Calculations on InAlS3 in P63mc with DFT-HSE06 yield a volume of 23.1 Å³/atom. Calculations on the NbN/AlN/GaN heterostructure under +0% strain with an 11-monolayer barrier and In in channel monolayer 3 with our DFT code (PBE) (remark: planes in order from the GaN) yield a sheet density of 31.0 10¹²/cm², a mean barrier height of 1.59 eV, a least buckling of a nitride plane of 0.57 Å, a depth of the electron gas of 5.76 Å and a subband splitting of 0.975 eV. With VASP (PBEsol), we obtain for SnS, doped with 10^18.3 cm⁻³ Na, grown at 400 °C with anion share 1 and 10^−2.5 bar of hydrogen, annealed at 275 °C (remark: hydrogen from H2 or its compound with the anion, whichever gives it the lower chemical potential; an upper limit) a log10 of the compensating charge per cm³ of 12. With DFT-r2SCAN, we obtain for MnNi6Al in Fm-3m, no. 225 a net moment of 0.78 μB/atom. Measurements on Mn0.5Al0.5Ni3 (alloy, Pm-3m) find a saturation moment per atom of 0.465 μB (Spontaneous magnetisation extrapolated to 0 K). Calculations on Y2O2(CO3) in Cm with DFT-r2SCAN yield a density of 4.65 g/cm³, an energy above competing phases of 88 meV/atom and a cohesive energy of 6.74 eV/atom. Calculations on Na3SnSbO6 in P1, no. 1 with DFT-r2SCAN yield a density of 4.68 g/cm³, an energy above competing phases of 46 meV/atom and a cohesive energy of 4.19 eV/atom. Calculations on WOs2 in P21/m with DFT-r2SCAN yield an energy above competing phases of 38 meV/atom. Calculations on sulvanite-type Cu3TaS4 in P-43m with DFT-HSE06 yield a calculated least direct gap of 3.44 eV. With DFT-r2SCAN, we obtain for RbBiGaF7 in P-1 a net moment of 0.00 μB/atom. Calculations on HfO2: polar orthorhombic HfO2 with 1 N, 1 Zr and 3 H added, and 1 Hf and 1 O removed, in charge state +2, structure d41cff with DFT-r2SCAN yield an energy from the start of -0.24 eV. With r2SCAN+rVV10, we obtain for Li2WS4 in I-42m a volume of 24.2 Å³/atom. With DFT-PBE, we obtain for the (010) surface of MoSiB in Cmcm a surface energy of 1.60 J/m2. Calculations on LaRuGe in Cmcm, no. 63 with DFT-r2SCAN yield an energy of formation of -0.67 eV/atom. With VASP (PBEsol), we obtain for ZnSe (dopant: N, doping density: 10^16.5/cm³, growth: 900 °C at anion share 0.45) a log10 of the holes per cm³ of 16.54, an acceptor level of 0.0820 eV, a log10 of the compensating charge per cm³ of 12.34 and a supersaturation of -0.167 eV. Calculations on half-Heusler ZrNiSi with DFT-r2SCAN yield a net moment of 0.00 μB/atom. Calculations on the (121) surface of Zr3Cu4Ge4 in Immm with DFT-r2SCAN yield an adsorption energy of whole NH3 in r2SCAN of -1.30 eV. With DFT-r2SCAN, we obtain for Ca2BiI in Fd-3m, no. 227 a calculated least direct gap of 1.41 eV. With DFT-r2SCAN, we obtain for Nd3Tm4Mg13 in Pmm2 a density of 4.55 g/cm³, an energy above competing phases of 39 meV/atom and a states at Fermi level of 0.67 per eV per atom. Calculations on Rh6SiAsP in I4mm, no. 107 with DFT-PBEsol yield an energy of formation of -0.66 eV/atom. With r2SCAN+rVV10, we obtain for TaSi2 in I4/mmm, no. 139 (nonmagnetic calculation) an energy of formation of -0.40 eV/atom. As measured, TaSi2 (P6222) has a formation enthalpy of -28 kcal/mol (approximate value). Calculations on the NC–Si(O)(O)–S–Si–OH surface dimer at +0.5% strain with DFT-PBE yield a strain and crowding energy of 0.94 eV per dimer and an ionisation energy of 6.52 eV. Calculations on Ho2NiBi4 in P-4m2 with DFT-r2SCAN (remark: 4f moments left out) yield a net moment of 0.00 μB/atom. Calculations on BaAg4S3 in P1, no. 1 with r2SCAN+rVV10 yield a calculated least direct gap of 1.22 eV. Calculations on CaMgGa2C6 in P6mm with DFT-r2SCAN yield a net moment of 0.00 μB/atom. With DFT-r2SCAN, we obtain for NaBaScSi2O7 in P21/m, no. 11 a net moment of 0.00 μB/atom. Calculations on methyl dimethylthioborinate at a temperature of 150 °C with B3LYP-D3(BJ) yield a saddle energy on oxide of 0.42 eV and a reaction energy on oxide of -0.55 eV. Calculations on the (111) LiPt7 surface in Fm-3m, no. 225 with DFT-PBE yield a surface energy of 1.49 J/m2. With r2SCAN+U ΔSCF, we obtain for K2SiF6 in P-3m1, no. 164 a depth of Eu²⁺'s 5d level below the conduction band of 1.64 eV. Calculations on Na3ErCl6 in Fddd (element: Na, temperature: 600, vacancies: 2) with PET-OMat corrected by r2SCAN+rVV10, by classical dynamics yield a log10 of Na's tracer diffusion coefficient (or its upper limit) at 600 K with 2% of its sites empty, in dynamics under a potential corrected by DFT of -5.54 cm²/s, a log ionic conductivity of Na (or its upper limit) at 600 K with 2% of its sites empty of -0.73 log₁₀ of S/cm and an activation energy of Na's diffusion with 2% of its sites empty, in dynamics under a potential corrected by DFT of 0.41 eV. With r2SCAN+rVV10, we obtain for Sc4C2PI in R3m a net moment of 0.00 μB/atom. Calculations on the (10-10) surface of NiAuSb2 in P-3m1 with RPBE yield an adsorption energy of C by RPBE of 3.69 eV, an adsorption energy of CH3 by RPBE of 0.95 eV and an adsorption energy of C less that of CH3 by RPBE of 2.75 eV. Calculations on a neutral Ag vacancy defect (v_Ag) in scheelite-type AgTcO4 (silver-rich environment) with DFT-r2SCAN yield a defect formation energy of 1.80 eV.